Relaxed structures from a DFT study of Ru on Pb's site in PbTiO3 (P4mm)

They can include metastable forms and reference structures, such as a clean host or a free molecule. Learned potentials proposed many of the starting structures, and made any amorphous part.

A periodic cell (O36Pb11RuTi12, charge -1, atomic moments summing to 1 μB), relaxed in r2SCAN with forces of up to 0.11 eV/Å left:
60
Lattice="7.6846 -3.8423 4.4826 3.8423 7.6846 -4.4826 -3.8423 7.6846 4.4826" pbc="T T T"
O 3.848 5.614 -2.867
Ru 3.84 7.683 -2.917
Ti 5.774 5.734 -2.412
O 1.922 5.754 -0.662
O 2.003 1.993 -0.576
O 5.795 5.758 -0.647
O 1.931 9.622 -0.646
Pb 3.832 3.849 0.038
Pb 7.667 3.865 0.025
Pb 0.004 11.495 0.017
Pb -0.027 7.682 0.085
Pb 3.855 7.707 0.069
Pb 7.683 7.706 0.076
Pb 3.861 11.523 0.08
O 3.857 1.948 1.618
O 7.671 1.888 1.638
O 0 2.068 1.595
O 5.785 3.849 1.626
O 1.936 3.879 1.606
O -0.01 5.754 1.632
O 7.677 5.775 1.639
O -0.001 9.61 1.646
O 2.001 0.004 1.664
O 5.743 -0.012 1.655
O 9.522 3.844 1.669
O 3.845 5.753 1.678
O 1.886 7.687 1.671
O 5.791 7.697 1.697
O 3.85 9.61 1.714
O 1.943 11.498 1.653
Ti 1.929 1.966 2.05
Ti 5.759 1.929 2.077
Ti 9.602 1.885 2.056
Ti 1.919 5.769 2.098
Ti 5.759 5.765 2.103
Ti 9.607 5.798 2.071
Ti 1.927 9.6 2.122
Ti 5.77 9.608 2.201
O 5.754 1.945 3.839
O 1.93 1.96 3.81
O 5.683 -1.847 3.918
O -1.836 5.692 3.913
O 5.775 5.744 3.864
O 1.898 5.752 3.858
O 5.712 9.534 3.945
O 1.914 9.597 3.884
Pb 7.668 0.035 4.486
Pb 0.035 7.66 4.519
Pb 3.827 3.832 4.624
Pb 3.85 7.658 4.561
O 5.728 0.039 6.127
O 0.018 5.741 6.128
O 5.735 7.645 6.127
O 3.841 1.939 6.186
O 1.91 3.838 6.189
O 5.786 3.843 6.163
O 3.837 5.755 6.187
Ti 5.761 5.75 6.647
Ti 5.757 1.931 6.654
Ti 1.927 5.753 6.658

A periodic cell (O36Pb11RuTi12, charge +3, net moment 1 μB), relaxed in HSE06 with forces of up to 0.35 eV/Å left:
60
Lattice="7.6846 -3.8423 4.4826 3.8423 7.6846 -4.4826 -3.8423 7.6846 4.4826" pbc="T T T"
Ru 3.925 7.741 -3.48
O 3.909 5.815 -2.927
Ti 5.865 5.686 -2.299
O 1.978 5.751 -0.692
O 1.993 9.703 -0.655
O 5.786 5.653 -0.575
Pb 0.161 11.746 -0.061
Pb 0.164 7.579 0.005
Pb 3.914 3.936 0.133
Pb 7.713 3.874 0.087
Pb 7.711 7.721 0.11
Pb 3.88 11.54 0.128
Pb 3.898 7.735 0.206
O 5.774 0.053 1.597
O 0.073 1.97 1.601
O 0.037 5.781 1.579
O 1.952 7.7 1.632
O 0.012 9.611 1.631
O 3.802 1.901 1.724
O 7.719 1.986 1.683
O 1.945 3.876 1.743
O 5.75 3.871 1.69
O 9.828 3.877 1.68
O 7.713 5.714 1.742
O 3.888 5.771 1.72
O 3.862 9.601 1.721
O 1.94 11.549 1.681
O 5.799 7.645 1.758
O 1.771 0.034 1.852
Ti 9.591 1.811 2.072
Ti 5.758 1.941 2.128
Ti 1.911 5.795 2.13
Ti 9.593 5.886 2.12
Ti 1.901 9.622 2.11
Ti 5.784 5.793 2.176
Ti 5.782 9.658 2.212
Ti 1.999 2.065 2.251
O 5.792 1.868 3.843
O -1.777 5.706 3.82
O 1.909 9.615 3.842
O 5.736 -1.737 3.872
O 1.826 5.888 3.851
O 5.747 9.577 3.918
O 1.948 2.009 3.97
O 5.808 5.798 3.999
Pb 7.645 0.029 4.522
Pb 3.727 7.805 4.485
Pb 3.75 3.779 4.648
Pb 0.064 7.64 4.565
Ti 5.821 5.773 5.882
O 5.798 0.042 6.122
O 5.814 3.886 6.069
O 3.893 5.838 6.088
O 3.863 1.922 6.186
O 1.913 3.894 6.227
O 0.003 5.868 6.2
O 5.829 7.668 6.181
Ti 5.796 2 6.597
Ti 2.001 5.802 6.657
O 4.119 4.139 8.339

A periodic cell (O36Pb11RuTi12, charge +2, net moment 2 μB), relaxed in HSE06 with forces of up to 0.18 eV/Å left:
60
Lattice="7.6846 -3.8423 4.4826 3.8423 7.6846 -4.4826 -3.8423 7.6846 4.4826" pbc="T T T"
Ru 3.823 7.06 -3.968
O 3.82 5.604 -2.784
Ti 5.846 5.663 -2.296
O 1.868 1.9 -0.596
O 5.818 5.716 -0.577
O 1.942 9.584 -0.643
O 1.861 5.745 -0.535
Pb -0.079 3.843 0.132
Pb 3.803 3.853 0.144
Pb 7.703 3.863 0.118
Pb -0.037 7.667 0.134
Pb 7.699 7.699 0.098
Pb -0.011 11.315 0.071
Pb 3.881 11.436 0.108
Pb 3.856 7.716 0.168
O 1.514 -0.09 1.598
O 5.794 0.009 1.63
O 9.934 3.745 1.625
O 5.69 3.811 1.648
O 3.748 1.791 1.667
O 7.696 1.995 1.719
O -0.051 2.062 1.662
O 1.924 3.861 1.699
O 7.729 5.609 1.666
O 3.852 5.787 1.692
O 1.913 7.694 1.679
O -0.009 9.593 1.698
O 1.947 11.505 1.704
O -0.085 5.78 1.817
O 5.861 7.72 1.768
O 3.9 9.6 1.755
Ti 5.704 1.926 2.109
Ti 1.818 1.96 2.067
Ti 1.882 5.788 2.133
Ti 5.763 5.772 2.103
Ti 9.632 5.806 2.109
Ti 5.874 9.697 2.13
Ti 9.494 1.838 2.232
Ti 1.929 9.577 2.174
O 5.76 -1.898 3.839
O 1.813 1.915 3.793
O 5.714 1.919 3.824
O 5.796 5.745 3.827
O 1.951 5.832 3.854
O -2.401 6.071 3.871
O 1.883 9.545 3.89
O 6.279 9.988 3.856
Pb 3.842 3.911 4.476
Pb -0.016 7.717 4.548
Pb 3.776 7.626 4.59
O 3.812 1.996 5.972
O 1.874 3.867 6.075
O 5.727 3.857 6.1
O 3.828 5.768 6.112
O 5.638 0.044 6.239
O -0.045 5.854 6.176
O 5.734 7.682 6.198
Ti 5.66 2.024 6.633
Ti 1.939 5.779 6.615
Ti 5.719 5.755 6.665

A periodic cell (O36Pb11RuTi12, charge +1, net moment 3 μB), relaxed in HSE06:
60
Lattice="7.6846 -3.8423 4.4826 3.8423 7.6846 -4.4826 -3.8423 7.6846 4.4826" pbc="T T T"
Ru 3.839 7.685 -3.22
O 3.84 5.781 -2.871
Ti 5.872 5.671 -2.415
O 1.885 5.735 -0.683
O 5.813 5.743 -0.698
O 1.89 9.644 -0.684
O 2.007 1.983 -0.572
Pb 7.685 3.849 0.042
Pb 3.871 3.879 0.038
Pb -0.043 3.884 0.051
Pb -0.034 7.687 0.127
Pb 3.86 7.711 0.15
Pb 7.648 7.742 0.091
Pb -0.019 11.491 0.062
Pb 3.906 11.496 0.093
O 1.903 0 1.594
O -0.006 1.905 1.599
O 3.855 1.919 1.635
O 5.764 3.847 1.627
O 9.62 3.845 1.604
O 1.911 3.863 1.631
O 3.835 5.763 1.637
O 5.761 -0.002 1.663
O 7.674 1.921 1.657
O -0.006 5.759 1.657
O 7.667 5.755 1.658
O 1.915 7.685 1.657
O 5.762 7.687 1.662
O 0.001 9.606 1.665
O 3.843 9.604 1.667
O 1.914 11.51 1.669
Ti 2.017 2.027 2.048
Ti 9.512 1.823 2.086
Ti 5.759 1.928 2.102
Ti 1.909 5.776 2.106
Ti 5.733 5.755 2.116
Ti 9.505 5.865 2.085
Ti 1.921 9.586 2.127
Ti 5.773 9.609 2.209
O 5.763 1.928 3.823
O 1.96 1.961 3.766
O 1.922 5.767 3.827
O 5.754 5.759 3.836
O 1.924 9.591 3.849
O 5.695 -1.844 3.904
O -1.837 5.698 3.911
O 5.701 9.53 3.911
Pb 0.044 7.659 4.527
Pb 3.82 7.625 4.57
Pb 3.845 3.84 4.687
O 0.024 5.767 6.144
O 5.765 0.021 6.151
O 3.843 1.913 6.209
O 1.91 3.842 6.207
O 5.779 3.841 6.212
O 3.852 5.773 6.216
O 5.771 7.665 6.162
Ti 5.76 1.942 6.691
Ti 5.771 5.738 6.691
Ti 1.955 5.764 6.683

A periodic cell (O36Pb11RuTi12, net moment 2 μB), relaxed in HSE06:
60
Lattice="7.6846 -3.8423 4.4826 3.8423 7.6846 -4.4826 -3.8423 7.6846 4.4826" pbc="T T T"
Ru 3.838 7.69 -3.132
O 3.844 5.708 -2.821
Ti 5.822 5.715 -2.415
O 1.891 5.749 -0.698
O 5.808 5.759 -0.697
O 1.898 9.631 -0.691
O 1.988 1.979 -0.59
Pb -0.031 3.884 0.054
Pb 3.847 3.864 0.055
Pb 7.677 3.86 0.054
Pb -0.026 7.685 0.125
Pb 7.668 7.724 0.101
Pb -0.007 11.49 0.078
Pb 3.881 11.507 0.104
Pb 3.862 7.71 0.154
O 1.98 -0.002 1.642
O 3.861 1.947 1.613
O 7.666 1.892 1.632
O -0.007 1.991 1.645
O 1.937 3.87 1.606
O 5.783 3.855 1.627
O -0.005 5.753 1.649
O 3.847 5.769 1.649
O 7.666 5.785 1.634
O 5.743 -0.012 1.657
O 9.539 3.849 1.654
O 1.91 7.684 1.66
O 5.767 7.699 1.677
O 0.001 9.609 1.664
O 3.848 9.6 1.687
O 1.933 11.502 1.657
Ti 1.969 1.975 2.042
Ti 5.759 1.929 2.086
Ti 9.556 1.873 2.068
Ti 1.918 5.761 2.104
Ti 5.756 5.762 2.115
Ti 9.556 5.818 2.074
Ti 1.923 9.595 2.131
Ti 5.776 9.612 2.214
O 5.763 1.935 3.808
O 1.95 1.954 3.758
O 1.914 5.742 3.823
O 5.777 5.752 3.835
O 5.698 -1.856 3.893
O -1.847 5.699 3.896
O 5.721 9.547 3.921
O 1.92 9.599 3.852
Pb 0.034 7.658 4.543
Pb 3.836 7.644 4.592
Pb 3.837 3.831 4.671
O 5.74 0.031 6.13
O 0.022 5.738 6.128
O 5.747 7.657 6.139
O 3.839 1.927 6.199
O 1.911 3.834 6.196
O 5.779 3.84 6.188
O 3.84 5.76 6.195
Ti 5.757 1.931 6.673
Ti 5.761 5.746 6.67
Ti 1.937 5.757 6.668

A periodic cell (O36Pb11RuTi12, charge -1, net moment 1 μB), relaxed in HSE06:
60
Lattice="7.6846 -3.8423 4.4826 3.8423 7.6846 -4.4826 -3.8423 7.6846 4.4826" pbc="T T T"
O 3.837 5.624 -2.737
Ru 3.841 7.681 -2.687
Ti 5.78 5.756 -2.366
O 1.961 1.969 -0.618
O 1.842 5.704 -0.639
O 5.854 5.72 -0.646
O 1.859 9.668 -0.629
Pb -0.021 3.83 0.073
Pb 3.845 3.831 0.061
Pb 7.721 3.856 0.058
Pb -0.033 7.688 0.104
Pb 7.702 7.696 0.092
Pb -0.019 11.541 0.079
Pb 3.847 11.539 0.093
Pb 3.861 7.708 0.155
O 5.739 -0.013 1.646
O 7.665 1.881 1.62
O 3.868 1.954 1.597
O 5.788 3.848 1.624
O 1.953 3.862 1.606
O -0.008 5.758 1.645
O 3.854 5.784 1.587
O 7.679 5.796 1.631
O 1.92 7.686 1.589
O 5.76 7.698 1.607
O 3.85 9.585 1.613
O 1.951 11.51 1.639
O 2.057 0.001 1.719
O 0 2.053 1.73
O 9.469 3.844 1.737
O -0.01 9.612 1.651
Ti 1.943 1.938 2.097
Ti 5.766 1.922 2.081
Ti 9.583 1.905 2.126
Ti 1.915 5.751 2.06
Ti 5.779 5.755 2.068
Ti 9.595 5.78 2.133
Ti 1.912 9.617 2.076
Ti 5.782 9.621 2.14
O 5.763 1.933 3.803
O 2.005 1.996 3.813
O 1.931 5.753 3.778
O 5.767 5.768 3.788
O 1.932 9.595 3.795
O 5.722 9.551 3.847
O 5.71 -1.88 3.864
O -1.876 5.726 3.869
Pb 3.832 3.84 4.617
Pb -0.003 7.661 4.558
Pb 3.845 7.673 4.577
O 5.733 0.027 6.136
O 0.021 5.732 6.108
O 5.725 7.658 6.124
O 3.842 1.931 6.164
O 1.911 3.837 6.156
O 5.774 3.845 6.152
O 3.83 5.755 6.163
Ti 5.753 1.928 6.642
Ti 1.925 5.757 6.636
Ti 5.746 5.757 6.64

A periodic cell (O36Pb11RuTi12, charge -2), relaxed in HSE06 with forces of up to 0.13 eV/Å left:
60
Lattice="7.6846 -3.8423 4.4826 3.8423 7.6846 -4.4826 -3.8423 7.6846 4.4826" pbc="T T T"
O 3.84 5.637 -2.845
Ru 3.838 7.681 -2.811
Ti 5.737 5.791 -2.378
O 1.913 5.754 -0.658
O 2 1.997 -0.647
O 5.79 5.778 -0.646
O 1.916 9.61 -0.637
Pb 3.858 7.696 -0.056
Pb 0.001 3.846 0.063
Pb 3.83 3.829 0.108
Pb 7.69 3.867 0.056
Pb -0.014 7.684 0.133
Pb 7.697 7.684 0.139
Pb 0.007 11.518 0.066
Pb 3.841 11.542 0.137
O 2.044 0.003 1.62
O 5.739 -0.005 1.638
O 7.668 1.887 1.632
O -0.003 2.044 1.632
O 3.857 1.954 1.622
O 5.795 3.847 1.635
O 9.477 3.843 1.636
O 1.927 3.851 1.614
O -0.007 5.737 1.625
O 7.679 5.772 1.641
O -0.002 9.625 1.629
O 1.928 11.518 1.645
O 3.849 5.729 1.697
O 1.864 7.68 1.689
O 5.807 7.694 1.71
O 3.846 9.632 1.708
Ti 1.903 1.905 2.094
Ti 5.762 1.931 2.089
Ti 9.625 1.943 2.094
Ti 9.627 5.736 2.113
Ti 1.939 5.761 2.101
Ti 5.76 5.773 2.115
Ti 1.939 9.603 2.106
Ti 5.755 9.597 2.171
O 1.943 1.939 3.819
O 5.758 1.93 3.812
O 1.899 5.732 3.822
O 5.781 5.75 3.838
O 1.912 9.614 3.829
O 5.691 -1.854 3.851
O -1.838 5.704 3.852
O 5.709 9.554 3.879
Pb 0.003 7.668 4.543
Pb 3.825 3.832 4.644
Pb 3.854 7.692 4.599
O 5.734 0.011 6.135
O 0.008 5.739 6.122
O 5.737 7.672 6.111
O 3.848 1.943 6.171
O 1.925 3.843 6.164
O 5.789 3.844 6.152
O 3.837 5.761 6.161
Ti 5.763 1.914 6.628
Ti 1.915 5.762 6.627
Ti 5.764 5.775 6.613

A periodic cell (O36Pb11RuTi12, charge +2), relaxed in HSE06 with forces of up to 0.41 eV/Å left:
60
Lattice="7.6846 -3.8423 4.4826 3.8423 7.6846 -4.4826 -3.8423 7.6846 4.4826" pbc="T T T"
Ru 4.162 7.683 -3.857
O 3.913 5.934 -2.856
Ti 5.819 5.672 -2.297
O 1.918 5.887 -0.686
O 1.921 9.488 -0.699
O 5.774 5.673 -0.577
O 1.462 1.421 -0.541
Pb 7.779 3.825 -0.001
Pb -0.09 3.916 0.139
Pb 3.879 3.916 0.149
Pb -0.021 7.695 0.129
Pb 3.797 7.686 0.109
Pb 7.725 7.69 0.092
Pb -0.095 11.473 0.13
Pb 3.884 11.457 0.173
O 9.979 3.835 1.332
O 5.811 0.026 1.62
O 0.064 1.743 1.624
O 7.768 2.035 1.634
O 5.736 3.831 1.621
O 7.765 5.63 1.621
O 5.82 7.656 1.618
O 1.867 -0.004 1.748
O 3.82 1.897 1.685
O 1.854 3.856 1.703
O 3.827 5.743 1.674
O 1.931 7.69 1.706
O 3.835 9.616 1.68
O 1.866 11.517 1.706
O -0.073 5.825 1.814
O -0.068 9.542 1.833
Ti 5.81 1.94 2.077
Ti 9.623 1.894 2.085
Ti 5.783 5.756 2.068
Ti 9.616 5.782 2.071
Ti 5.774 9.576 2.107
Ti 1.971 2.014 2.169
Ti 1.866 5.796 2.171
Ti 1.864 9.581 2.188
O 5.812 -1.809 3.826
O 5.837 1.897 3.796
O 5.829 5.8 3.79
O 5.81 9.48 3.811
O 1.924 2.01 3.892
O 1.934 5.795 3.889
O -2.392 6.261 3.929
O 1.937 9.586 3.904
Pb 3.808 3.863 4.531
Pb 3.872 7.671 4.543
Pb 0.063 7.692 4.604
O 3.863 1.905 6.069
O 5.699 3.85 6.08
O 3.868 5.794 6.091
O 1.924 3.855 6.152
O -0.012 5.797 6.182
O 5.8 0.004 6.268
O 5.822 7.682 6.287
Ti 1.956 5.783 6.606
Ti 5.637 2.05 6.715
Ti 5.648 5.647 6.73

A periodic cell (O36Pb11RuTi12, charge +2, net moment 4 μB), relaxed in HSE06 with forces of up to 0.11 eV/Å left:
60
Lattice="7.6846 -3.8423 4.4826 3.8423 7.6846 -4.4826 -3.8423 7.6846 4.4826" pbc="T T T"
Ru 3.825 7.103 -4.052
O 3.832 5.498 -2.666
Ti 5.799 5.649 -2.271
O 1.865 1.909 -0.594
O 5.836 5.717 -0.554
O 1.943 9.574 -0.646
O 1.855 5.739 -0.54
Pb -0.064 3.844 0.124
Pb 3.806 3.846 0.144
Pb 7.693 3.85 0.115
Pb -0.03 7.681 0.118
Pb 7.695 7.688 0.074
Pb -0.022 11.338 0.132
Pb 3.869 11.449 0.115
Pb 3.858 7.711 0.158
O 1.494 -0.087 1.564
O 5.801 0.013 1.636
O 9.983 3.746 1.551
O 3.756 1.793 1.689
O 7.724 2.004 1.715
O -0.05 2.084 1.677
O 5.695 3.808 1.659
O 1.931 3.861 1.706
O 7.742 5.604 1.666
O 3.852 5.792 1.697
O 1.908 7.69 1.672
O -0.011 9.597 1.711
O 1.991 11.488 1.704
O -0.098 5.775 1.817
O 5.872 7.722 1.761
O 3.908 9.573 1.753
Ti 5.729 1.927 2.123
Ti 1.819 1.963 2.081
Ti 1.882 5.789 2.132
Ti 5.77 5.771 2.101
Ti 9.637 5.83 2.113
Ti 5.871 9.689 2.105
Ti 9.546 1.811 2.228
Ti 1.932 9.571 2.175
O 5.741 -1.884 3.839
O 1.815 1.905 3.806
O 5.744 1.916 3.842
O 5.796 5.748 3.825
O 6.277 9.981 3.843
O 1.939 5.836 3.854
O -2.46 6.137 3.858
O 1.896 9.548 3.891
Pb 3.829 3.93 4.466
Pb 3.78 7.632 4.602
Pb -0.008 7.719 4.57
O 3.813 2.007 5.951
O 1.856 3.866 6.074
O 5.732 3.856 6.083
O 3.812 5.744 6.119
O -0.069 5.869 6.168
O 5.69 7.653 6.19
O 5.623 0.063 6.253
Ti 5.652 2.032 6.6
Ti 1.915 5.781 6.614
Ti 5.711 5.747 6.665

A periodic cell (O36Pb11RuTi12, charge +2, net moment 2 μB), relaxed in HSE06:
60
Lattice="7.6846 -3.8423 4.4826 3.8423 7.6846 -4.4826 -3.8423 7.6846 4.4826" pbc="T T T"
Ru 3.825 7.052 -3.967
O 3.836 5.611 -2.78
Ti 5.853 5.675 -2.276
O 1.857 1.901 -0.597
O 1.863 5.748 -0.56
O 5.826 5.716 -0.557
O 1.934 9.579 -0.644
Pb -0.067 3.84 0.131
Pb 3.805 3.851 0.149
Pb 7.701 3.861 0.101
Pb -0.031 7.667 0.13
Pb 7.693 7.703 0.093
Pb -0.02 11.311 0.063
Pb 3.881 11.443 0.121
Pb 3.857 7.714 0.169
O 1.536 -0.091 1.627
O 5.799 0.011 1.629
O 9.96 3.746 1.593
O 5.692 3.81 1.647
O 3.754 1.799 1.669
O 7.702 2.002 1.706
O -0.049 2.066 1.669
O 1.925 3.86 1.697
O 7.74 5.603 1.661
O 3.849 5.786 1.696
O 1.909 7.692 1.682
O -0.013 9.595 1.697
O 1.944 11.513 1.706
O -0.095 5.778 1.822
O 5.863 7.711 1.754
O 3.893 9.594 1.752
Ti 1.819 1.948 2.077
Ti 5.712 1.925 2.109
Ti 1.877 5.785 2.138
Ti 5.766 5.768 2.095
Ti 9.636 5.821 2.11
Ti 5.866 9.689 2.135
Ti 9.497 1.83 2.209
Ti 1.923 9.581 2.174
O 5.775 -1.894 3.841
O 1.821 1.915 3.802
O 5.724 1.92 3.825
O 5.804 5.746 3.821
O 1.945 5.824 3.858
O -2.451 6.123 3.873
O 1.884 9.551 3.889
O 6.241 9.933 3.853
Pb 3.833 3.908 4.473
Pb 3.776 7.627 4.586
Pb -0.021 7.719 4.565
O 3.814 1.997 5.97
O 1.872 3.867 6.083
O 5.727 3.855 6.095
O 3.831 5.763 6.109
O -0.039 5.856 6.181
O 5.73 7.675 6.192
O 5.63 0.053 6.256
Ti 5.65 2.033 6.628
Ti 1.944 5.779 6.616
Ti 5.719 5.753 6.663

A periodic cell (O36Pb11RuTi12, charge +4), relaxed in DD-RSH-CAM with forces of up to 0.35 eV/Å left:
60
Lattice="7.6846 -3.8423 4.4826 3.8423 7.6846 -4.4826 -3.8423 7.6846 4.4826" pbc="T T T"
Ru 3.902 7.75 -3.545
O 3.895 5.984 -2.873
Ti 5.902 5.704 -2.329
O 1.921 5.736 -0.711
O 5.799 5.678 -0.618
O 1.938 9.713 -0.636
Pb 0.177 11.696 -0.054
Pb 0.166 7.59 0.032
Pb 3.937 3.943 0.148
Pb 7.682 3.877 0.065
Pb 7.706 7.727 0.135
Pb 3.91 11.538 0.129
Pb 3.898 7.733 0.233
O 5.79 0.061 1.589
O 9.835 3.892 1.635
O 0.04 5.785 1.591
O 0.019 9.623 1.607
O 1.773 0.055 1.711
O 0.059 1.784 1.698
O 7.713 1.988 1.664
O 5.759 3.876 1.692
O 3.876 5.75 1.727
O 1.952 7.696 1.655
O 3.855 9.627 1.705
O 1.903 11.588 1.671
O 3.832 1.906 1.761
O 1.9 3.84 1.777
O 7.697 5.731 1.762
O 5.776 7.636 1.773
Ti 9.551 1.815 2.06
Ti 5.773 1.936 2.136
Ti 1.913 5.783 2.143
Ti 9.542 5.889 2.145
Ti 1.903 9.627 2.091
Ti 5.767 5.783 2.196
Ti 5.78 9.655 2.207
Ti 2.051 2.058 2.271
O 5.859 1.824 3.844
O -1.786 5.734 3.822
O 1.921 9.637 3.812
O 5.766 -1.739 3.851
O 1.83 5.889 3.85
O 5.729 9.596 3.898
O 1.977 1.964 3.976
O 5.803 5.799 4.011
Pb 7.62 0.1 4.521
Pb 0.115 7.634 4.541
Pb 3.727 7.817 4.471
Pb 3.754 3.766 4.674
Ti 5.821 5.779 5.878
O 5.812 3.895 6.097
O 3.918 5.844 6.119
O 5.87 7.7 6.142
O 5.835 0.018 6.155
O 3.875 1.909 6.2
O 1.934 3.895 6.215
O 0.021 5.871 6.194
Ti 5.803 2.004 6.61
Ti 2.017 5.815 6.647
O 3.996 3.995 8.326

A periodic cell (O36Pb11RuTi12, charge +3, net moment 1 μB), relaxed in DD-RSH-CAM with forces of up to 0.17 eV/Å left:
60
Lattice="7.6846 -3.8423 4.4826 3.8423 7.6846 -4.4826 -3.8423 7.6846 4.4826" pbc="T T T"
Ru 3.926 7.747 -3.453
O 3.909 5.814 -2.928
Ti 5.861 5.684 -2.306
O 1.969 5.73 -0.718
O 1.991 9.714 -0.663
O 5.783 5.635 -0.594
Pb 0.167 11.768 -0.066
Pb 0.165 7.575 0.013
Pb -0.048 3.865 0.056
Pb 7.704 3.879 0.101
Pb 7.719 7.721 0.123
Pb 3.88 11.541 0.134
Pb 3.924 3.942 0.163
Pb 3.902 7.736 0.236
O 5.773 0.057 1.593
O 0.075 1.967 1.625
O 0.043 5.783 1.578
O 1.949 7.696 1.626
O 0.01 9.609 1.614
O 3.808 1.907 1.749
O 7.716 1.979 1.671
O 5.758 3.872 1.697
O 9.834 3.883 1.695
O 7.712 5.726 1.744
O 3.891 5.77 1.725
O 3.861 9.604 1.712
O 1.94 11.55 1.671
O 1.946 3.879 1.769
O 5.797 7.641 1.763
O 1.765 0.037 1.869
Ti 9.589 1.807 2.058
Ti 5.759 1.939 2.135
Ti 1.912 5.793 2.141
Ti 9.595 5.89 2.125
Ti 1.895 9.624 2.095
Ti 5.786 5.791 2.183
Ti 5.779 9.66 2.208
Ti 2.004 2.069 2.268
O 5.745 -1.731 3.848
O 5.812 1.852 3.837
O -1.781 5.708 3.793
O 1.814 5.906 3.847
O 1.905 9.615 3.815
O 5.741 9.584 3.902
O 1.947 2.007 3.975
O 5.809 5.795 3.995
Pb 3.719 7.807 4.49
Pb 0.071 7.632 4.581
Pb 3.751 3.781 4.659
Ti 5.824 5.776 5.86
O 5.8 0.042 6.115
O 5.812 3.885 6.056
O 3.893 5.83 6.082
O 5.824 7.671 6.14
O 3.861 1.924 6.18
O 1.917 3.894 6.224
O -0.001 5.863 6.195
Ti 5.798 2.003 6.582
Ti 2.004 5.804 6.645
O 4.103 4.109 8.383

A periodic cell (O36Pb11RuTi12, charge +2, net moment 2 μB), relaxed in DD-RSH-CAM:
60
Lattice="7.6846 -3.8423 4.4826 3.8423 7.6846 -4.4826 -3.8423 7.6846 4.4826" pbc="T T T"
Ru 3.826 7.039 -3.976
O 3.819 5.593 -2.796
Ti 5.844 5.651 -2.308
O 1.94 9.584 -0.66
O 1.861 1.899 -0.602
O 5.815 5.715 -0.603
O 1.867 5.752 -0.554
Pb -0.081 3.852 0.144
Pb 7.692 3.869 0.137
Pb 7.697 7.708 0.11
Pb -0.012 11.304 0.092
Pb 3.888 11.423 0.124
Pb 3.805 3.866 0.152
Pb -0.037 7.664 0.158
Pb 3.857 7.716 0.181
O 1.499 -0.097 1.571
O 5.785 0.009 1.628
O 9.936 3.739 1.611
O 5.698 3.818 1.644
O 3.746 1.805 1.65
O 7.694 1.989 1.726
O -0.051 2.078 1.667
O 1.922 3.869 1.69
O 7.731 5.624 1.66
O 3.856 5.788 1.691
O 1.921 7.694 1.683
O -0.008 9.587 1.704
O 1.946 11.492 1.71
O -0.084 5.792 1.813
O 5.858 7.725 1.771
O 3.906 9.603 1.757
Ti 5.704 1.929 2.101
Ti 1.812 1.972 2.058
Ti 1.886 5.789 2.135
Ti 5.764 5.772 2.107
Ti 9.639 5.808 2.106
Ti 5.882 9.698 2.144
Ti 9.495 1.838 2.225
Ti 1.932 9.573 2.181
O 5.756 -1.891 3.824
O 1.812 1.919 3.769
O 5.699 1.925 3.804
O 5.796 5.739 3.817
O 1.958 5.83 3.844
O -2.39 6.056 3.869
O 1.883 9.537 3.885
O 6.29 9.996 3.859
Pb 3.849 3.906 4.493
Pb 3.772 7.623 4.615
Pb -0.006 7.721 4.562
O 3.812 1.994 5.985
O 1.881 3.86 6.086
O 5.718 3.856 6.114
O 3.823 5.77 6.12
O 5.641 0.048 6.231
O -0.049 5.842 6.176
O 5.732 7.676 6.208
Ti 5.658 2.022 6.642
Ti 1.929 5.78 6.611
Ti 5.716 5.757 6.668

A periodic cell (O36Pb11RuTi12, charge +1, net moment 3 μB), relaxed in DD-RSH-CAM:
60
Lattice="7.6846 -3.8423 4.4826 3.8423 7.6846 -4.4826 -3.8423 7.6846 4.4826" pbc="T T T"
Ru 3.839 7.684 -3.218
O 3.84 5.787 -2.866
Ti 5.871 5.669 -2.417
O 1.88 5.729 -0.698
O 5.817 5.737 -0.713
O 1.885 9.649 -0.699
O 2.008 1.985 -0.584
Pb 7.686 3.85 0.059
Pb -0.043 3.884 0.065
Pb 3.872 3.88 0.052
Pb -0.034 7.686 0.143
Pb 7.646 7.744 0.102
Pb -0.02 11.491 0.078
Pb 3.907 11.494 0.105
Pb 3.859 7.711 0.171
O 1.897 -0.002 1.599
O -0.006 1.899 1.603
O 3.856 1.922 1.634
O 5.766 3.848 1.628
O 9.625 3.846 1.611
O 1.915 3.864 1.631
O 3.838 5.767 1.639
O 5.761 -0.003 1.66
O 7.674 1.919 1.655
O -0.006 5.76 1.657
O 7.668 5.759 1.656
O 1.917 7.686 1.658
O 5.76 7.689 1.662
O 0 9.606 1.667
O 3.844 9.601 1.669
O 1.917 11.509 1.668
Ti 2.019 2.028 2.045
Ti 9.51 1.822 2.084
Ti 5.76 1.928 2.098
Ti 1.91 5.776 2.104
Ti 5.737 5.756 2.115
Ti 9.504 5.866 2.083
Ti 1.92 9.587 2.127
Ti 5.773 9.609 2.21
O 1.963 1.964 3.749
O 5.765 1.926 3.806
O 1.919 5.767 3.812
O 5.757 5.76 3.821
O 1.922 9.592 3.836
O 5.692 -1.842 3.891
O -1.835 5.696 3.898
O 5.7 9.529 3.901
Pb 0.043 7.659 4.54
Pb 3.818 7.623 4.582
Pb 3.845 3.84 4.706
O 5.763 0.022 6.15
O 0.023 5.764 6.142
O 3.843 1.915 6.212
O 1.911 3.841 6.209
O 5.778 3.841 6.215
O 3.849 5.772 6.217
O 5.769 7.664 6.161
Ti 5.761 1.941 6.689
Ti 5.769 5.74 6.69
Ti 1.951 5.765 6.681
